Task: estimate the GAM result for a neutral vacant Sn site (site 2 of 3) in monoclinic Sn₅CdTe₆ in C2/m, #12 (36-atom supercell, referenced to the pure elements) (remark: doubtful: it includes the strain energy of another functional's geometry).
Answer: defect formation energy 0.09 eV

Task: estimate the r²SCAN result for Hf2O in P42/mnm.
Answer: density of states within about 0.4 eV of the Fermi level 0.425 states/eV per atom

Q: What does vdW-DF2 give for a neutral Cr antisite on the W site in trigonal WTiCrN₃ in P3m1, #156 (24-atom supercell, referenced to the pure elements) (remark: doubtful: it includes the strain energy of another functional's geometry)?
A: The defect formation energy is -0.70 eV.

Task: estimate the GGA-PBEsol result for monoclinic SnGeSi₄C₄ in Cm, #8.
Answer: energy of formation 0.18 eV/atom

Task: estimate the r²SCAN result for a neutral Co-on-Pt antisite (next to 4 Fe, 4 Ni and 4 Pt) in Fe2CoPt3Ni2 in Pmmm (32-atom cell).
Answer: mean outward shift of the defect site's first shell of neighbours -0.041 Å and largest shift of a host atom 0.051 Å

Task: estimate the GGA-PBEsol result for Cs4TeSeO8 in Cmmm (remark: doubtful: the cell and its end members may not have kept one structure).
Answer: energy of mixing from Cs2TeO4 and Cs2SeO4 in the I4/mmm structure 3.384 meV/atom

Q: What does r²SCAN give for monoclinic W₈Ge₂GaSi₁₃ in Cm, #8 (middle dopant–dopant configuration)?
A: The shortest distance between the two Ga atoms is 4.201 Å.

Q: What does HSE give for the (100) surface plane of tetragonal Ni₂SrP₂ in I4/mmm, #139 (thickness t = 15.6 Å)?
A: The calculated band gap is 0.00 eV.
Experimentally, bulk Ni2SrP2 (Immm) has a band gap of 0 eV (a metal, no gap).

Q: What does GGA-PBEsol give for rhombohedral LaMg₈Sb₆ in R-3, #148?
A: The bulk modulus is 45 GPa.

Q: What does MN15-L give for L12 AgPt₃ in Pm-3m, #221?
A: The density of states within about 0.4 eV of the Fermi level is 0.784 states/eV per atom.

Task: estimate the HSEsol result for Cs4La4Bi4SeS in Cmmm.
Answer: density of states within about 0.4 eV of the Fermi level 0.325 states/eV per atom

Task: estimate the r²SCAN result for the (101) surface plane of tetragonal Au₃Hf₂ in P4/nmm, #129 (thickness t = 10.2 Å).
Answer: surface energy 2.02 J/m2